DFT results

Compound & Symmetry & System & Method & Remark & Result & experiment \\
\hline
Al₄Ga₂InP₇ & Imm2 & - & PET-OMAD-S (machine-learned potential) & - & VRH shear modulus G 40.49 GPa; Hill-averaged Young's modulus 103.7 GPa; ν_VRH 0.280; empirically predicted hardness H_V 6.113 GPa; longitudinal wave velocity of the polycrystalline aggregate 6.369 km s⁻¹; isotropic aggregate V_S 3.520 km s⁻¹ & - \\
ordered In₀.₂Ga₀.₈As₀.₆Sb₀.₄ & R3m & - & PET-OMat-S (machine-learned potential) & - & VRH shear modulus G 29.26 GPa; Hill-averaged Young's modulus 73.43 GPa; elastic tensor component C11 93.27 GPa; elastic tensor component C12 30.98 GPa; elastic tensor component C13 24.33 GPa; elastic tensor component C33 103.2 GPa & - \\
Pb₃BaS₄ & Cmmm & - & PBEsol & - & VRH shear modulus G 28.58 GPa; Hill-averaged Young's modulus 73.34 GPa; ν_VRH 0.283; longitudinal wave velocity of the polycrystalline aggregate 3.734 km s⁻¹; isotropic aggregate V_S 2.055 km s⁻¹ & - \\
Nb & Im-3m & - & HSE06 & doubtful & VRH shear modulus G 22.20 GPa; ν_VRH 0.442; longitudinal wave velocity of the polycrystalline aggregate 4.962 km s⁻¹; isotropic aggregate V_S 1.598 km s⁻¹; elastic-constant Debye temperature T_D 207.7 K & shear modulus = 37.1 GPa (polycrystal, ultrasonic interferometry), Poisson's ratio = 0.38 (annealed), longitudinal speed of sound = 4.92 km/s (polycrystal, 293 K), transverse speed of sound = 2092 m/s (293 K), Debye temperature = 275 K (bcc, 298 K) \\
Cu₃TaZr₂ & P4/mmm & - & EAM (force field) & - & VRH shear modulus G 42.13 GPa; Hill-averaged Young's modulus 113.5 GPa; elastic tensor component C11 144.7 GPa; elastic tensor component C12 116.8 GPa; elastic tensor component C13 108.3 GPa; elastic tensor component C33 152.3 GPa & - \\
Pt3Ag5 & Cmmm & - & PET-MAD-S 1.6 (machine-learned potential) & - & VRH shear modulus G 37.16 GPa; Hill-averaged Young's modulus 101.9 GPa; energy per atom referenced to the R-3m structure 26.08 meV atom⁻¹; ν_VRH 0.371; longitudinal wave velocity of the polycrystalline aggregate 3.573 km s⁻¹; isotropic aggregate V_S 1.617 km s⁻¹ & - \\
PbRhZrLi & F-43m & - & rVV10 & - & VRH shear modulus G 47.47 GPa; Hill-averaged Young's modulus 124.5 GPa; elastic tensor component C11 149.7 GPa; elastic tensor component C12 89.68 GPa; elastic tensor component C44 64.52 GPa & - \\
CsCaSbCl6 & P312 & - & MACE-MPA-0 (machine-learned potential) & - & VRH shear modulus G 4.40 GPa; Hill-averaged Young's modulus 11.34 GPa; elastic tensor component C11 20.12 GPa; elastic tensor component C12 9.49 GPa; elastic tensor component C13 4.51 GPa; elastic tensor component C33 10.20 GPa & - \\
Al₃Ga₃As₂Sb₄ & P3m1 & - & r2SCAN & - & VRH shear modulus G 33.85 GPa; Hill-averaged Young's modulus 85.00 GPa; elastic tensor component C11 104.9 GPa; elastic tensor component C12 37.73 GPa; elastic tensor component C13 26.24 GPa; elastic tensor component C33 132.2 GPa & - \\
TiRuRhB & F-43m & - & PET-OMat-S (machine-learned potential) & - & VRH shear modulus G 74.36 GPa; Hill-averaged Young's modulus 202.7 GPa; elastic tensor component C11 400.6 GPa; elastic tensor component C12 170.2 GPa; elastic tensor component C44 55.07 GPa; ν_VRH 0.363 & - \\
CdMn3Se2Te2 & R3m & - & MACE-MPA-0 (machine-learned potential) & not the ground state & VRH shear modulus G 13.39 GPa; Hill-averaged Young's modulus 36.09 GPa; elastic tensor component C11 60.93 GPa; elastic tensor component C12 31.16 GPa; elastic tensor component C13 27.17 GPa; elastic tensor component C33 63.07 GPa & - \\
silicon-I & - & - & PBEsol & - & VRH shear modulus G 61.62 GPa; Hill-averaged Young's modulus 151.6 GPa; elastic tensor component C11 156.4 GPa; elastic tensor component C12 62.38 GPa; elastic tensor component C44 73.84 GPa & shear modulus = 66.2 GPa, Young's modulus = 169 GPa (single crystal, bulk crystal), C11 = 166 GPa (single crystal, 300 K), C12 = 64 GPa (cubic, single crystal, 298 K), C44 = 79.6 GPa (diamond, single crystal, pure) \\
TlSbF6 & R-3m & started as C2/m & PBEsol & - & VRH shear modulus G 7.20 GPa; Hill-averaged Young's modulus 19.21 GPa; elastic tensor component C11 32.60 GPa; elastic tensor component C12 16.87 GPa; elastic tensor component C13 10.30 GPa & - \\
AlNi₂V & Fm-3m & - & PET-OMat-S (machine-learned potential) & - & VRH shear modulus G 53.73 GPa; Hill-averaged Young's modulus 146.6 GPa; elastic tensor component C11 205.8 GPa; elastic tensor component C12 166.9 GPa; elastic tensor component C44 103.0 GPa; ν_VRH 0.364 & - \\
HgZn₂Te₃ & P1 & - & Stillinger-Weber (force field) & - & VRH shear modulus G 14.10 GPa; Hill-averaged Young's modulus 39.30 GPa; ν_VRH 0.394; longitudinal wave velocity of the polycrystalline aggregate 3.404 km s⁻¹; isotropic aggregate V_S 1.424 km s⁻¹; elastic-constant Debye temperature T_D 157.1 K & - \\
AlTi₂O & P6₃/mmc & - & MACE-MPA-0 (machine-learned potential) & - & VRH shear modulus G 85.43 GPa; Hill-averaged Young's modulus 219.0 GPa; elastic tensor component C11 244.6 GPa; elastic tensor component C12 103.4 GPa; elastic tensor component C13 129.9 GPa; elastic tensor component C33 307.9 GPa & - \\
TiV4Mo & F-43m & - & PET-OMat-S (machine-learned potential) & - & VRH shear modulus G 43.32 GPa; Hill-averaged Young's modulus 119.9 GPa; elastic tensor component C11 228.4 GPa; elastic tensor component C12 143.3 GPa; elastic tensor component C44 43.84 GPa; ν_VRH 0.384 & - \\
Ba₃GeO & Pm-3m & - & PBEsol & - & VRH shear modulus G 26.98 GPa; Hill-averaged Young's modulus 66.76 GPa; elastic tensor component C11 83.80 GPa; elastic tensor component C12 21.64 GPa; elastic tensor component C44 24.54 GPa; ν_VRH 0.237 & - \\
HgAg₂SiSSe₃ & Cm & - & MACE-MPA-0 (machine-learned potential) & - & VRH shear modulus G 8.13 GPa; Hill-averaged Young's modulus 22.65 GPa; ν_VRH 0.394; longitudinal wave velocity of the polycrystalline aggregate 2.855 km s⁻¹; isotropic aggregate V_S 1.195 km s⁻¹; elastic-constant Debye temperature T_D 135.8 K & - \\
WInLaO₆ & P312 & - & PET-OMat-S (machine-learned potential) & - & VRH shear modulus G 44.58 GPa; Hill-averaged Young's modulus 119.2 GPa; elastic tensor component C11 218.0 GPa; elastic tensor component C12 122.5 GPa; elastic tensor component C13 84.68 GPa; elastic tensor component C33 133.4 GPa & - \\
Hf₄CN₃ & C2/c & - & PET-OMAD-S (machine-learned potential) & - & VRH shear modulus G 164.7 GPa; Hill-averaged Young's modulus 407.0 GPa; ν_VRH 0.235; longitudinal wave velocity of the polycrystalline aggregate 5.879 km s⁻¹; isotropic aggregate V_S 3.460 km s⁻¹; elastic-constant Debye temperature T_D 504.6 K & - \\
InAuCoSb & P2/m & - & SevenNet-0 (machine-learned potential) & - & VRH shear modulus G 21.91 GPa; Hill-averaged Young's modulus 60.43 GPa; ν_VRH 0.379; longitudinal wave velocity of the polycrystalline aggregate 3.333 km s⁻¹; isotropic aggregate V_S 1.472 km s⁻¹; elastic-constant Debye temperature T_D 181.6 K & - \\
Fe₂YCaO₅ & P4/mmm & - & PET-OMat-S (machine-learned potential) & - & VRH shear modulus G 46.72 GPa; Hill-averaged Young's modulus 124.3 GPa; elastic tensor component C11 218.5 GPa; elastic tensor component C12 160.4 GPa; elastic tensor component C13 68.54 GPa; elastic tensor component C33 140.2 GPa & - \\
In₃CuNiPdY₃ & P-6 & - & SevenNet-0 (machine-learned potential) & - & VRH shear modulus G 14.27 GPa; Hill-averaged Young's modulus 40.44 GPa; elastic tensor component C11 106.7 GPa; elastic tensor component C12 75.97 GPa; elastic tensor component C13 74.43 GPa; elastic tensor component C33 82.70 GPa & - \\